DFT results

AuTl2 (I4/mcm) by LAK (remark: doubtful: it includes the strain energy of another functional's geometry) -> formation energy 0.00 eV/atom
Be2Zn4Te2SSe3 (Cm) by PBE -> hole mass (harmonic mean over directions) 0.274 m_e
ordered Sn0.4Ge0.6 (Cm) by PET-OMat-S (machine-learned potential) -> bulk modulus 45 GPa
PtNiSi2 (Pmn21), (100) surface, 3.5 Å film by PBEsol -> density of states within about 0.2 eV of the Fermi level 0.680 states/eV per atom
calcite-type indium orthoborate (R-3c), N substituting for O, 16.7% N doping by PBEsol -> net spin moment of the cell 1 μB, largest spin moment on one atom 0.549 μB
ordered Ge0.5Si0.5O2(010) surface (Cmmm), thickness t = 12.4 Å by PBEsol+D3(BJ) -> electron affinity 5.91 eV
Mo2WSn6 (C222) by LDA -> shear modulus (Hill average) 82.41 GPa, Young's modulus (Hill average) 208.8 GPa, highest zone-centre vibration of the computed cell 215.9 cm⁻¹, energy of mixing from MoSn2 and WSn2 in the P6222 structure -2.635 meV/atom, Poisson's ratio (Hill average) 0.267, longitudinal speed of sound in a polycrystal 4.918 km/s
Hf2VN3 (P-3m1), Zr substituting for Hf (site 1 of 2), 25% Zr doping by PBEsol -> density of states within about 0.4 eV of the Fermi level 0.515 states/eV per atom
hexagonal sodium bismuthide(0001) surface (P63/mmc), thickness t = 14.4 Å by PBEsol (remark: doubtful: the gap is so narrow that the bands may be crossed or inverted) -> computed band gap 0.03 eV [measured: Na3Bi (bilayer (two triple layers), (001) oriented, P63/mmc): band gap = 0.41 eV (few layers, film, 2 layers, 5 K, scanning tunnelling spectroscopy)]
zincblende gallium bismuthide(110) surface, thickness t = 11.2 Å by PBE (remark: doubtful) -> density of states within about 0.2 eV of the Fermi level 0.046 states/eV per atom
Ti4InC2Sb (P-6m2), neutral vacant Ti site (site 2 of 2), calculated in a cell of 32 atoms by PBE -> mean outward shift of the defect site's first shell of neighbours 0.090 Å, largest shift of a host atom 0.096 Å
alpha-BFO, neutral Fe antisite on the Bi site, calculated in a cell of 30 atoms by PBE -> net spin moment of the cell 4.999 μB, largest spin moment on one atom 3.868 μB
ordered Sb2S1.5Te1.5 (C2/m), sheet, 2L by PBE+D3(BJ) -> electron effective mass 0.12 m_e
cadmium(II) chloride (CdCl2) (R-3m), sheet, 5L by PET-OMat-S+D3(BJ) (machine-learned potential) -> cleavage energy 0.20 J/m2
In2Ga2P3As (Pmm2) by PBE -> computed band gap 0.43 eV
K4CdAs2 (R-3m) by PET-OMat-S (machine-learned potential) -> elastic constant C44 4.93 GPa, Poisson's ratio (Hill average) 0.283, longitudinal speed of sound in a polycrystal 3.055 km/s, transverse speed of sound in a polycrystal 1.680 km/s, elastic Debye temperature 163.6 K